Calculated properties

At the DFT-PBE level, Li2MnCl4 (Fmmm) shows a maximum atom-resolved spin moment of 4.382 Bohr magnetons. At the DFT-PBEsol level, CrFeO<sub>3</sub> (R32, no. 155) shows a maximum atom-resolved spin moment of 3.632 Bohr magnetons. According to DFT-PBEsol, La<sub>2</sub>MnTiO<sub>6</sub> (P4/mmm, no. 123) (remark: doubtful) has a maximum atom-resolved spin moment of 2.720 Bohr magnetons. At the LDA+U level, gaspéite (NiCO<sub>3</sub>) (+4.5% [11-20]/[1-100] shear strain) shows a maximum atom-resolved spin moment of 1.666 Bohr magnetons. Experiment gives NiCO3 (R-3c) an ordered moment of 1.9 μB (for Ni, at 4.5 K, by neutron diffraction, on a powder). At the DFT (LDA) level, NbMoTiVO<sub>8</sub> (Cm, no. 8) (remark: doubtful) shows a maximum atom-resolved spin moment of 0.808 Bohr magnetons. According to RPBE, MgCoTi2O6 (R3) (under uniaxial strain of +2.4% in the [1-100] direction) has a maximum atom-resolved spin moment of 2.584 Bohr magnetons. According to DFT-PBE, CrN (I4/mmm) has a maximum atom-resolved spin moment of 2.062 Bohr magnetons. As measured, CrN (phase not stated) has an ordered moment of 2.36 μB (for Cr, 4.2 K, low-temperature distorted phase, neutron diffraction). According to DFT-PBE, Nb<sub>6</sub>Co<sub>16</sub>Ge<sub>7</sub> (Fm-3m, no. 225) has a maximum atom-resolved spin moment of 0.050 Bohr magnetons. According to DFT (r2SCAN), VS (Cmcm, no. 63) (in the VSe lattice) has a maximum atom-resolved spin moment of 2.432 Bohr magnetons. At the PBE+U level, YCoF<sub>6</sub> (P4<sub>2</sub>/mcm, no. 132) shows a maximum atom-resolved spin moment of 3.290 Bohr magnetons. At the DFT (r2SCAN) level, Zn<sub>4</sub>BiVO<sub>8</sub> (C2/m, no. 12) shows a maximum atom-resolved spin moment of 0.820 Bohr magnetons. According to DFT-PBE, NiTiO3 (R3c) has a maximum atom-resolved spin moment of 1.429 Bohr magnetons. As measured, NiTiO3 (ilmenite, R-3) has an ordered moment of 2.25 μB (for Ni). According to mBJ, cubic perovskite KNiF<sub>3</sub> (Pm-3m, no. 221) has a maximum atom-resolved spin moment of 1.852 Bohr magnetons. Experiment gives it an ordered moment of 2.2 μB (perovskite, for Ni). According to DFT-PBE, Y<sub>3</sub>Fe<sub>3</sub>Ga<sub>4</sub>Al<sub>4</sub> (Immm, no. 71) has a maximum atom-resolved spin moment of 2.290 Bohr magnetons. At the PBE+U level, V<sub>2</sub>Sb<sub>2</sub>Fe<sub>2</sub>O<sub>9</sub> (P2<sub>1</sub>/c, no. 14) shows a maximum atom-resolved spin moment of 4.290 Bohr magnetons. At the DFT (r2SCAN) level, AgCrS<sub>2</sub> (R3m, no. 160) (+1% uniaxial strain parallel to [0001]) shows a maximum atom-resolved spin moment of 3.039 Bohr magnetons, a strain energy per atom of 0.739 meV/atom and a uniaxial tensile stress (negative in compression) of 1.345 GPa. Experimentally, AgCrS2 (R3m) has an ordered moment of 2.66 μB (for Cr, at 1.5 K, by neutron diffraction, on a powder). According to DFT-PBE, Ti<sub>3</sub>Ni<sub>12</sub>Al (P-6m2, no. 187) has a maximum atom-resolved spin moment of 0.000 Bohr magnetons. According to LDA+U, ordered MnPS<sub>1.5</sub>Se<sub>1.5</sub> (Cm, no. 8) (biaxially strained by -1.5% in the (001) plane, cell otherwise fixed) has a maximum atom-resolved spin moment of 4.271 Bohr magnetons. Experimentally, unstrained MnPS1.5Se1.5 (alloy, layered rhombohedral, MnPSe3 type, R-3) has an ordered moment of 4.37 μB (for Mn, 15 K, neutron magnetic PDF). At the DFT-PBEsol level, Bi<sub>2</sub>FeAlO<sub>6</sub> (R3, no. 146) (biaxially strained by +2% in the (0001) plane, cell otherwise fixed) (remark: not the ground state) shows a maximum atom-resolved spin moment of 3.916 Bohr magnetons and a mean biaxial stress (tension positive) of 6.981 GPa. At the DFT (r2SCAN) level, Na<sub>4</sub>Li<sub>2</sub>MnO<sub>4</sub> (P4<sub>2</sub>/nmc, no. 137) shows a maximum atom-resolved spin moment of 4.420 Bohr magnetons. According to DFT (r2SCAN), Ba<sub>5</sub>CoCr<sub>4</sub>O<sub>14</sub> (P-3m1, no. 164) has a maximum atom-resolved spin moment of 2.720 Bohr magnetons. According to PBEsol+U, NiAlF<sub>5</sub> (Immm, no. 71) has a maximum atom-resolved spin moment of 1.884 Bohr magnetons. According to DFT-PBEsol, KCrO<sub>2</sub> (C2/m, no. 12) has a maximum atom-resolved spin moment of 2.597 Bohr magnetons. At the vdW-DF2 level, KNaFeF4 (I4mm) shows a maximum atom-resolved spin moment of 3.537 Bohr magnetons. At the DFT (r2SCAN) level, Li<sub>3</sub>MnB<sub>2</sub>O<sub>6</sub> (P2<sub>1</sub>/c, no. 14) shows a maximum atom-resolved spin moment of 3.770 Bohr magnetons. According to PBE+U, ilmenite MnCoO<sub>3</sub> has a maximum atom-resolved spin moment of 3.514 Bohr magnetons. At the DFT-PBE level, Cr8Fe15C6 (Fm-3m) shows a maximum atom-resolved spin moment of 1.990 Bohr magnetons. At the DFT (r2SCAN) level, AgMnW<sub>2</sub>O<sub>8</sub> (C2/c, no. 15) shows a maximum atom-resolved spin moment of 3.800 Bohr magnetons. At the r2SCAN+D3(BJ) level, MnC2O6 (P2_1/c) (under biaxial strain of -2.4% in the (001) plane) shows a maximum atom-resolved spin moment of 2.998 Bohr magnetons, a strain energy per atom of 1.378 meV/atom and a mean biaxial stress (tension positive) of -0.491 GPa. According to DFT-PBEsol, ilmenite-type MnSnO3 (R-3) (at 6 GPa) has a maximum atom-resolved spin moment of 4.283 Bohr magnetons. According to PBE+U, LaGdV<sub>2</sub>O<sub>6</sub> (P4/mmm, no. 123) (pressurized to 4 GPa) (remark: not the ground state) has a maximum atom-resolved spin moment of 6.903 Bohr magnetons. At the mBJ level, MnPS<sub>3</sub> (C2/m, no. 12) (-4.5% uniaxial strain parallel to [100]) shows a maximum atom-resolved spin moment of 4.331 Bohr magnetons. When unstrained MnPS3 (C2/m) is measured, the ordered moment is 4.43 μB (for Mn, by neutron diffraction).